Calculated properties

- Os<sub>5</sub>Ir (Amm2, no. 38): PET-OMat-S (machine-learned potential) formation enthalpy 0.0 eV atom⁻¹
- Ni<sub>4</sub>Si (P4/nmm, no. 129), at the lattice parameters of Pt<sub>4</sub>Si: r2SCAN meta-GGA calculated bandgap energy 0.0 eV
- MoRu<sub>4</sub>Co<sub>3</sub> (Cmm2, no. 35), under 3 GPa pressure: r2SCAN meta-GGA magnetization M 0.5 μB per atom
- zirconium molybdate (P-3m1, no. 164), uniaxial strain ε = -2% along [11-20]: r2SCAN+rVV10 (remark: doubtful) electron band mass 0.88 m_e
- Cu<sub>4</sub>Sn<sub>2</sub>Te<sub>5</sub>S (Cm, no. 8): HSE06 hybrid DFT calculated bandgap energy 0.0 eV
- KCd<sub>2</sub>Ge<sub>2</sub>As<sub>3</sub> (R-3m, no. 166): r2SCAN-L electronic density of states near the Fermi level (within about 0.2 eV) 0.262 states/eV per atom
- alpha-cristobalite germanium dioxide, uniaxial strain ε = -2% along [100]: HSE06+BSE lowest direct exciton binding energy 0.978 eV, refractive index at 589 nm including excitonic effects 1.752; vs measured: unstrained GeO2 (quartz, P3121): refractive index 1.735
- PtAg (R-3m, no. 166), +1% biaxial strain parallel to (0001): r2SCAN meta-GGA calculated bandgap energy 0.0 eV
- Hf<sub>6</sub>NO (R-3, no. 148), under 3 GPa pressure: optB88-vdW electronic density of states near the Fermi level (within about 0.2 eV) 0.519 states/eV per atom
- SbS<sub>2</sub> (C2/m, no. 12), (001) plane strained biaxially by +3%, remaining dimensions unchanged: r2SCAN+D3(BJ) calculated bandgap energy 1.3 eV
- NiGaSi<sub>2</sub>O<sub>6</sub> (R3, no. 146), R3 ordered phase, 50% dissimilar pairs: vdW-DF2 electronic density of states near the Fermi level (within about 0.4 eV) 0.185 states/eV per atom, spin polarisation near the Fermi level -44.06 %, highest spin moment of any atom 1.530 μB
- Mn3Fe2Pd (P3m1): r2SCAN meta-GGA (remark: not the ground state) average volume per atom 14 Å³/atom
- Ti4AuIn3 (P4/mmm): SevenNet-l3i5 (machine-learned potential) modulus of rigidity (Hill average) 28.50 GPa, modulus of elasticity (Hill average) 78.46 GPa, C11 130.7 GPa, C12 76.00 GPa, C13 100.4 GPa, C33 158.4 GPa
- GdBiSO<sub>2</sub> (Cm, no. 8): HSE06 hybrid DFT magnetization M 1.4 μB per atom
- VS<sub>2</sub>H (R3m, no. 160), uniaxial ε_[1-100] = +3%, ε<sub>⊥</sub> = 0: HSE06+D3 calculated bandgap energy 1.6 eV
- Hf<sub>3</sub>NbCN<sub>2</sub> (Imm2, no. 44): PBEsol+DMFT maximum dynamically screened moment of a d shell in the paramagnetic state 0.087 μB, largest instantaneous d-shell magnetic moment 1.661 μB, QP mass enhancement 1.029
- AgSn (P6<sub>3</sub>/mmc, no. 194): DFT (PBEsol) formation enthalpy 0.0 eV atom⁻¹
- TiAgAl<sub>3</sub> (P3m1, no. 156), under 20 GPa pressure: HSE06 hybrid DFT electronic density of states near the Fermi level (within about 0.2 eV) 0.393 states/eV per atom
- HoNi9Si2 (I41/amd): DFT (PBE) formation enthalpy -0.5 eV atom⁻¹
- AuCu<sub>3</sub>Sn<sub>4</sub> (P-3m1, no. 164): DFT (PBEsol) formation enthalpy -0.1 eV atom⁻¹
- Ca<sub>3</sub>Au<sub>2</sub>AgTl<sub>3</sub> (P-62m, no. 189): r2SCAN meta-GGA D<sub>calc</sub> 9.278 g cm⁻³, avg. NN distance r<sub>NN</sub> 3.012 Å, a 8.137 Å, lattice parameter c 3.856 Å, average Tl-site bond length (4 nearest neighbors) 2.962 Å
- SrAg<sub>5</sub> (F-43m, no. 216): DFT-LDA average volume per atom 19 Å³/atom; vs measured: SrAg5 (P6/mmm): volume 21.47 Å³/atom (diffraction)
- Y₂CoMoO₆ (R-3): DFT (PBEsol) (remark: not the ground state) lowest optical-branch frequency at the BZ center (negative for an imaginary mode) -92.84 cm-1
- NiSbO<sub>2</sub> (C222<sub>1</sub>, no. 20), ferromagnetic (001) sheets with alternating magnetization: DFT (PBEsol) electronic density of states near the Fermi level (within about 0.4 eV) 0.358 states/eV per atom, highest spin moment of any atom 0.815 μB, E − E(FM start) 33.52 meV per Ni atom
- Cs<sub>2</sub>PbF<sub>2</sub>Cl<sub>4</sub> (I4/mmm, no. 139): HSE06 hybrid DFT (remark: doubtful) direction-averaged hole mass m<sub>h</sub> (harmonic mean) 1.566 m_e
- CeNiPb (P6<sub>3</sub>/mmc, no. 194): r2SCAN meta-GGA (remark: doubtful: so small a gap may close between the k-points) strong-absorption onset (α = 10 μm⁻¹) 0.288 eV, reflectivity R(λ = 589 nm) 51.94 %, refractive index at 589 nm 2.839, imaginary refractive index (589 nm) 2.982, refractive index at 193 nm 1.391, imaginary refractive index (193 nm) 2.292
- ordered Sc<sub>0.2</sub>Al<sub>0.8</sub>N (Immm, no. 71), -3.6% biaxial strain parallel to (001): HSE06 hybrid DFT calculated E<sub>g</sub> (direct) 2.750 eV, median optical excitation energy 10.50 eV; vs measured: Sc0.2Al0.8N (wurtzite, P63mc): band gap 5.4 eV (film, optical absorption)
- In<sub>2</sub>Ga<sub>4</sub>TeS<sub>3</sub>Se<sub>2</sub> (Cm, no. 8), shear strain of +1.5% between the [010] and [001] directions: rev-vdW-DF2 energy relative to the unstrained structure 0.166 meV/atom, shear component of the stress tensor 0.142 GPa
- BaRuSbO6 (P312): DFT (PBEsol) reflectivity R(λ = 589 nm) 24.11 %, refractive index at 589 nm 2.834, imaginary refractive index (589 nm) 0.487, refractive index at 193 nm 1.793, imaginary refractive index (193 nm) 1.362
- Sn<sub>2</sub>C<sub>3</sub> (Imma, no. 74): rVV10 lowest optical-branch frequency at the BZ center (negative for an imaginary mode) -105.6 cm-1
- TiMnFeGa (P-43m, no. 215): DFT (PBEsol) (remark: without LO-TO splitting) highest Γ-point phonon frequency 309 cm-1
- lanthanum disilicate (C2/m, no. 12): SCAN+rVV10 average volume per atom 14 Å³/atom; vs measured: La2Si2O7 (P-1): volume 13.17 Å³/atom (diffraction)